{"formula": "RbErS2", "sg": "No. 166", "case": "P = 6 GPa", "xc": "LDA (VWN)", "largest local magnetic moment (spin contribution) [Bohr magnetons]": 2.708}
{"formula": "TiBi2FeO6", "sg": "No. 146", "xc": "rev-vdW-DF2+U", "largest local magnetic moment (spin contribution) [Bohr magnetons]": 3.704}
{"formula": "Na2AuCoO4", "sg": "No. 6", "xc": "vdW-DF-C09", "largest local magnetic moment (spin contribution) [Bohr magnetons]": 1.503}
{"formula": "RuCuF6", "sg": "No. 163", "xc": "DFT (r2SCAN)", "largest local magnetic moment (spin contribution) [Bohr magnetons]": 1.440}
{"formula": "V2Pt2S6TeSe", "sg": "Cm", "case": "on the lattice of Nb2Pt2S6TeSe", "xc": "HSEsol", "largest local magnetic moment (spin contribution) [Bohr magnetons]": 1.399}
{"formula": "RbCrVCl6", "sg": "P-31c", "case": "+1.5% biaxial strain in the (0001) plane, other dimensions held", "xc": "WC", "largest local magnetic moment (spin contribution) [Bohr magnetons]": 3.023}
{"formula": "CrSn2TaO8", "sg": "Immm", "xc": "HSEsol", "largest local magnetic moment (spin contribution) [Bohr magnetons]": 2.598}
{"formula": "LiAgVF6", "sg": "No. 149", "xc": "vdW-DF-cx", "largest local magnetic moment (spin contribution) [Bohr magnetons]": 1.007}
{"formula": "Ca2IrGaO6", "sg": "No. 12", "xc": "DFT (LDA)", "largest local magnetic moment (spin contribution) [Bohr magnetons]": 0.002, "spin polarization near EF [%]": -10.24}
{"formula": "Cs2RuF6", "sg": "No. 164", "xc": "DFT (r2SCAN)", "largest local magnetic moment (spin contribution) [Bohr magnetons]": 1.327}
{"formula": "BaSrCrNbO6", "sg": "No. 216", "case": "(001)-layered antiferromagnetic order", "xc": "DFT-PBEsol", "largest local magnetic moment (spin contribution) [Bohr magnetons]": 2.527, "energy difference ΔE relative to the ferromagnetically initialised solution [meV per Cr atom]": -85.99}
{"formula": "VZrS2Se2", "sg": "No. 164", "case": "P = 1 GPa", "xc": "hybrid DFT (HSE06)", "largest local magnetic moment (spin contribution) [Bohr magnetons]": 1.368}
{"formula": "Na2BiFeO4", "sg": "No. 10", "xc": "MS-B86bl", "largest local magnetic moment (spin contribution) [Bohr magnetons]": 3.993}
{"formula": "Heusler MnCo2Si", "sg": "No. 225", "case": "biaxial ε∥ = +2%, (111) plane", "xc": "DFT (LDA)", "largest local magnetic moment (spin contribution) [Bohr magnetons]": 2.870, "energy relative to the unstrained structure [meV/atom]": 13.34, "mean biaxial stress (tension positive) [GPa]": 9.942, "experiment": "unstrained MnCo2Si (L21, Fm-3m): ordered moment 3.6 μB (for Mn)"}
{"formula": "GdGaO3 (gadolinium orthogallate)", "sg": "No. 221", "case": "lattice fixed to that of LaGaO3", "xc": "DFT (LDA)", "largest local magnetic moment (spin contribution) [Bohr magnetons]": 6.873}
{"formula": "Mn2Cl2BrI", "sg": "Cm", "case": "spins up-up-down", "xc": "r2SCAN+rVV10", "largest local magnetic moment (spin contribution) [Bohr magnetons]": 4.527, "ΔE vs. the calculation with initially parallel spins [meV per Mn atom]": -1.615}
{"formula": "NdAlH6", "sg": "R-3m", "xc": "DFT (LDA)", "remark": "not the ground state", "largest local magnetic moment (spin contribution) [Bohr magnetons]": 3.032}
{"formula": "TiCo", "sg": "No. 221", "case": "-3.6% [111] uniaxial strain, lateral dimensions fixed", "xc": "BEEF-vdW", "remark": "doubtful", "largest local magnetic moment (spin contribution) [Bohr magnetons]": 0.898, "energy relative to the unstrained structure [meV/atom]": 15.82}
{"formula": "Ca2OsBiO6", "sg": "R-3", "xc": "hybrid DFT (HSE06)", "largest local magnetic moment (spin contribution) [Bohr magnetons]": 2.222}
{"formula": "Cs2NaVClF5", "sg": "I4mm", "case": "spins alternating (101) planes", "xc": "MVS", "largest local magnetic moment (spin contribution) [Bohr magnetons]": 1.800}
{"formula": "NdCuSn3", "sg": "No. 107", "xc": "DFT-PBEsol", "remark": "not the ground state", "largest local magnetic moment (spin contribution) [Bohr magnetons]": 3.291}
{"formula": "Ta2WVO8", "sg": "P3m1", "xc": "r2SCAN+rVV10", "largest local magnetic moment (spin contribution) [Bohr magnetons]": 1.044}
{"formula": "TbTlS2", "sg": "No. 166", "xc": "hybrid DFT (HSE06)", "largest local magnetic moment (spin contribution) [Bohr magnetons]": 5.899}
{"formula": "C10H14N4NiO10", "sg": "No. 2", "case": "P = 2 GPa", "xc": "vdW-DF-cx", "largest local magnetic moment (spin contribution) [Bohr magnetons]": 1.548}
{"formula": "ilmenite-type nickel titanate", "case": "uniaxial strain ∥ [0001]: +2%", "xc": "LDA+U", "largest local magnetic moment (spin contribution) [Bohr magnetons]": 1.700, "experiment": "unstrained NiTiO3 (R-3): ordered moment 2.3 μB (for Ni, neutron diffraction)"}
{"formula": "Pb2FeNbO6", "sg": "No. 225", "xc": "TPSS", "remark": "not the ground state", "largest local magnetic moment (spin contribution) [Bohr magnetons]": 4.034, "experiment": "PbFe0.5Nb0.5O3 (alloy, rhombohedral perovskite, R3): ordered moment 0.8 μB (polycrystal, for Fe, 77 K, neutron diffraction)"}
{"formula": "NiSnCl6", "sg": "R-3", "xc": "WC", "largest local magnetic moment (spin contribution) [Bohr magnetons]": 1.436}
{"formula": "AgNiI4", "sg": "No. 5", "case": "[010], [100] shear strain component = +3%", "xc": "DFT (LDA)", "largest local magnetic moment (spin contribution) [Bohr magnetons]": 1.073}
{"formula": "Ba3Sr3Cr5O15", "sg": "No. 1", "xc": "PBE+U", "largest local magnetic moment (spin contribution) [Bohr magnetons]": 2.920}
{"formula": "CoFeBi2O8", "sg": "No. 65", "case": "biaxial ε∥ = +0.75%, (100) plane", "xc": "hybrid DFT (HSE06)", "largest local magnetic moment (spin contribution) [Bohr magnetons]": 2.453}
{"formula": "HMnOCl", "sg": "No. 36", "xc": "hybrid DFT (HSE06)", "largest local magnetic moment (spin contribution) [Bohr magnetons]": 4.589}
{"formula": "CrCl3 (chromium(III) chloride)", "sg": "No. 221", "xc": "LAK", "remark": "not the ground state", "largest local magnetic moment (spin contribution) [Bohr magnetons]": 2.844, "experiment": "CrCl3 (R-3): ordered moment 2.86 μB (for Cr, at 5.5 K, by neutron diffraction, on a single crystal)"}